DFT results

At the r2SCAN+U level, the (120) surface of Cu3VO6 (space group Cmc21) (remark: perhaps lowered by a distortion) shows a surface energy per unit area of 0.49 J/m^2.
According to DD-RSH-CAM with spin-orbit coupling, Ga2Si2O7 (space group C2/m) has a calculated DD-RSH-CAM direct–fundamental gap difference E_g,dir − E_g of 0.04 eV.
According to r²SCAN, a (001)-oriented surface of Sr2PtTiO6 (space group I4/m) (remark: may be polar) has a surface energy per unit area of 1.39 J/m^2.
According to HSE, beta-strontium cyanamide (space group R-3m) has a N_v*K* (electrons, HSE06) of 1, a HSE06 electron effective mass along the lightest direction of 0.53 m_e, a m_e* (HSE06, heaviest direction) of 0.76 m_e, an assured electron complexity factor (HSE06) of 1, an assured m*_DOS,e (HSE06) of 0.59 m_e and a smallest HSE06 direct gap between the first and second conduction bands near the band edge (up to 5 eV) of 3.13 eV.
According to r²SCAN, Zr3Pd (space group Cmcm) has a net spin moment of 0.00 μB per atom.
At the r2SCAN+rVV10 level, LiMgPtSb (space group F-43m) shows a density of 8.58 g cm⁻³, a formation energy with respect to competing phases of 124 meV/atom, a cohesive energy per atom of 3.73 eV/atom and a DOS at E_F of 0.08 per eV per atom.
At the r²SCAN level, the (100) surface of CaYScO4 (space group Pnma) shows a surface energy per unit area of 1.22 J/m^2.
At the r²SCAN level, CaLu2O4 (space group Pnma) shows a high-frequency dielectric constant of 3.99, a lowest optical phonon frequency at Γ of 40 cm-1 and a highest Γ-point phonon frequency including LO–TO splitting of 660 cm-1.
According to r²SCAN, a (110)-oriented surface of ZrAg2Si2 (space group I4/mmm) has a work function of 4.46 eV.
At the GGA-PBEsol level, the (013) surface of MgAlSi (space group Pnma) shows a work function of 3.89 eV.
At the the study of a defect (r2SCAN+rVV10, along one configuration coordinate) level, an As atom occupying a Se lattice site (AsSe) in ordered CdSe0.75S0.25 (space group Pmn2_1) shows a full width at half height of the defect luminescence band at 300 K of 0.33 eV and a Huang-Rhys factor of the defect of 18.2.
At the r²SCAN level, BaY2S4 (space group Pnma) shows a calculated electronic band gap of 2.16 eV.
According to a hydrogen-like model (on r2SCAN+rVV10's band mass), interstitial Al (Al_i) in Bi3O2S3 (space group I4/mmm) (remark: a hydrogen-like estimate) has a donor ionisation energy (E_C − E_D) of 0.00 eV.
According to r²SCAN, LiIn3As2S2 (space group P-4m2) has a net spin moment of 0.00 μB per atom.
At the r²SCAN level, Ba2Mn2As2O (space group C2/m) shows a formation energy from the elements of -1.52 eV/atom.
At the r²SCAN level, Zn2Mn2Nb2O9 (space group P-3c1) shows a G-modulus of 52 GPa and a Young's modulus E of 139 GPa.
At the r²SCAN level, IrGe2 (space group Fm-3m) shows a B_0 of 157 GPa.
According to r2SCAN+rVV10, a (11-21)-oriented surface of Ta2Mo3Si (space group P6_3/mmc) has a surface energy per unit area of 3.07 J/m^2.
According to r2SCAN+rVV10, Hg4MnAl2Te8 (space group I-4m2) has a maximum local magnetic moment of 4.36 μB, a magnetic polarization J of 0.00 T and a FM stabilisation energy against the most favourable competing order of -13 meV per magnetic atom.
According to r²SCAN, a (001)-oriented surface of Mg5Ti13O30 (space group Pm) has a surface energy per unit area of 0.93 J/m^2.
At the r2SCAN+rVV10 level, Li6CdBi5 (space group P2/m) shows an elongation of the crystal's equilibrium form of 1.1, an equilibrium crystal shape (ECS) flatness of 1.039, an area fraction of the dominant facet family in the Wulff shape of 30 %, an area-averaged γ of the equilibrium crystal shape (ECS) of 0.47 J/m^2, a formation energy at a particle size of 5 nm of -0.300 eV/atom and a sphericity of the Wulff shape of 0.92.
According to NEVPT2, La3ScO6 (space group R-3) has a position of the Cr³⁺ ⁴T_2 absorption band of 2.014 eV and a ⁴A2→⁴T1(F) transition energy of Cr³⁺ of 3.01 eV.
At the HSE level, Mg3NF3 (space group Pmmm) shows a calculated lowest direct bandgap of 3.50 eV, a density of 3.10 g cm⁻³ and a formation energy with respect to competing phases of 67 meV/atom. Experiment gives Mg3NF3 (cubic, Pm-3m) a density of 3.18 g/cm³ (X-ray density, powder X-ray diffraction).
At the an optimally tuned hybrid with spin-orbit coupling level, Na2Ta4O11 (space group R-3c) shows a calculated electronic band gap of 5.52 eV. As measured, it has a band gap of 4.3 eV (powder).
At the RPBE level, a (101)-oriented surface of L10 iron palladium shows a RPBE adsorption energy of OH of -0.30 eV.
At the r²SCAN level, Sc3Ge7 (space group Cmmm) shows a formation energy from the elements of -0.45 eV/atom.
At the HSE level, gallium vanadate (space group I-4) shows a calculated electronic band gap of 4.99 eV.
At the scattering in proportion to the density of states in r2SCAN with spin-orbit coupling level, HfGeTe3 (space group Pnma) (temperature: 300) shows a thermoelectric power of the undoped compound at 300 K, with relaxation time inversely proportional to the density of states of 24 μV/K.
According to r²SCAN, LaNi2PtB (space group Imma) has an elongation of the crystal's equilibrium form of 1.13, an equilibrium crystal shape (ECS) flatness of 1.174, an area fraction of the dominant facet family in the Wulff shape of 37 %, an area-averaged γ of the equilibrium crystal shape (ECS) of 1.57 J/m^2, a formation energy at a particle size of 5 nm of -0.476 eV/atom and a sphericity of the Wulff shape of 0.94.
According to HSE06 (on a learned potential's structures, which DFT didn't relax again where its forces were small, with any size correction from that potential's own relaxations, and in HSE06's lattice), CeGeO4 (space group I41/amd) (remark: here with no correction for the supercell's size) has a HSE06 hybrid-functional 3D percolation barrier for oxygen vacancy hopping of 0.81 eV.
According to r²SCAN, a neutral C vacancy in TaNb5C6 (space group C2/m) (C-rich) has a defect formation enthalpy ΔH_f of 0.17 eV.
According to a search for surface states (r2SCAN), double perovskite Ba2MgUO6 (remark: may differ on a face or cut of like energy) has a calculated band gap narrowing due to unoccupied surface states of 0.01 eV, a calculated in-gap extent of occupied surface states above the bulk VBM of 0.79 eV and a calculated total in-gap energy width of surface states of 0.80 eV.